First-principles data

[DFT-r2SCAN] SrNiSn₂ (space group Cmcm): theoretical density = 6.54 g/cm3, formation energy ΔEcp relative to the most competing phases = -8 meV atom⁻¹, atomization energy per atom = 3.76 eV per atom, electronic density of states at the Fermi level N(EF) = 0.49 per eV per atom
[r2SCAN+rVV10] Be₅Te₃Se₂ (space group C2), (302̄) slab: surface energy = 0.61 J/m2
[DFT-r2SCAN] Ta₇Nb₈C₁₆Sb (space group P1̄), no spin: theoretical density = 10.63 g/cm3, atomization energy per atom = 7.71 eV per atom, electronic density of states at the Fermi level N(EF) = 0.298 per eV per atom
[DFT-r2SCAN] Th2Ag2Zn15 (space group R-3m), (11-20) surface: surface energy = 1.33 J/m2
[DFT-r2SCAN] AlTi4N3 (space group P63/mmc), (10-10) surface: H adsorption energy (r2SCAN) = -0.82 eV, N adsorption energy (r2SCAN) = -2.06 eV, difference in adsorption energies (H minus N) at the r²SCAN level = 1.244 eV
[r2SCAN+rVV10] Ca₂Pd₃Ge (space group R3̄m), (202̄5) slab: work function Φ = 3.08 eV
[r2SCAN+rVV10] chalcopyrite BeGeAs₂: A({001})/A_total from the Wulff construction = 0.0 %
[DFT-r2SCAN] Zr₄Ir₂N (space group Fd3̄m): heat of formation = -1.20 eV per atom
[r2SCAN+rVV10] CdInBr3 (space group Pnma), (011) surface (remark: perhaps lowered by a distortion): surface energy = 0.30 J/m2
[DFT-r2SCAN] VSiAs (space group P4/nmm): G = 123 GPa, Young's modulus (Y) = 293 GPa
[DFT-r2SCAN] Zr₂NiGa₃ (space group Cm): theoretical density = 7.52 g/cm3, formation energy ΔEcp relative to the most competing phases = 20 meV atom⁻¹, atomization energy per atom = 4.74 eV per atom, electronic density of states at the Fermi level N(EF) = 0.46 per eV per atom
[DFT-HSE06] CaAsP₂ (space group P1̄): computed band gap = 0.36 eV
[DFT-PBEsol] ScZr₂Sb (space group P4₂/mmc), (212) slab: work function Φ = 3.48 eV
[r2SCAN+U] Y₁₆Mo₁₅O₄₄(AsO₄) (space group P1̄), (211) slab: surface energy = 1.59 J/m2
[DFT-r2SCAN] NbTe4 (space group P4/mcc): bulk modulus B = 38 GPa
[DFT-HSE06] Tl₄PbTe₃ (space group I4/mcm): computed band gap = 0.38 eV; vs expt.: band gap 0.19 eV (tetragonal, single crystal, ellipsometry / UV-vis diffuse reflectance)
[r2SCAN+U] AgMnF₄ (space group P2₁/c): heat of formation = -2.28 eV per atom
[DFT-r2SCAN] Pb₂Lu₂O₇ (space group Fd3̄m): bulk modulus B = 164 GPa
[r2SCAN+rVV10] Mg₃ZnTe₄ (space group I4̄2m), neutral Te vacancy: change in total cell magnetization due to one vacancy = 0.00 Bohr magnetons
[DFT-r2SCAN] tetragonal NbRu, (112) slab: work function Φ = 3.91 eV
[DFT-r2SCAN] Ce₂Cu₂Zn (space group C2/m) (remark: the magnetic order is undecided): largest site-resolved magnetic moment = 0.98 Bohr magnetons, saturation magnetisation μ_0M_s = 0.25 T, modulus of the electron spin polarization P(EF) = 42 %, ferromagnetic stabilization energy relative to the lowest competing magnetic order = 4 meV per magnetic atom
[DFT-r2SCAN] NaPaO₃ (space group Pm3̄m), (110) slab: surface energy = 0.93 J/m2
[DFT-r2SCAN] Y₂Au (space group Pnma), (210) slab: molecular CH₄ adsorption energy (DFT, r2SCAN) = -0.28 eV
[DFT-r2SCAN] CsHgTe (space group Immm): atomic volume = 42.1 Å³/atom
[r2SCAN+rVV10] RbHf₂Br₉ (space group P2/c): total magnetic moment per atom = 0.00 μB/atom
[DFT-r2SCAN] Ca₃V₂O₇ (space group Cmc2₁): degree of flatness of the equilibrium particle shape = 1.06, percentage area of the main crystallographic form in the equilibrium habit = 29 %, Wulff-shape surface energy Σγ_hkl A_hkl/ΣA_hkl = 1.06 J/m2
[r2SCAN+rVV10] Pt (space group Fm-3m), (211) surface: surface energy = 2.31 J/m2; vs expt.: Pt (Fm-3m): mean surface energy 2.28 J/m² (solid at melting point)
[HSE06+D3] CdIn2GeN4 (space group I-42m): atomic volume = 13.9 Å³/atom
[DFT-r2SCAN] NdSbO4 (space group P21/c), (210) surface: surface energy = 1.27 J/m2
[r2SCAN+rVV10] Nd3SbTe2 (space group Immm): theoretical density = 7.02 g/cm3, formation energy ΔEcp relative to the most competing phases = -3 meV atom⁻¹, electronic density of states at the Fermi level N(EF) = 0.47 per eV per atom
[r2SCAN+U] NaSr₉Fe₅Mo₅O₃₀ (space group I4̄): heat of formation = -2.49 eV per atom
[DFT-r2SCAN] Y₇Ag₃ (space group P6₃mc): theoretical density = 5.45 g/cm3, formation energy ΔEcp relative to the most competing phases = 44 meV atom⁻¹, atomization energy per atom = 3.91 eV per atom, electronic density of states at the Fermi level N(EF) = 0.86 per eV per atom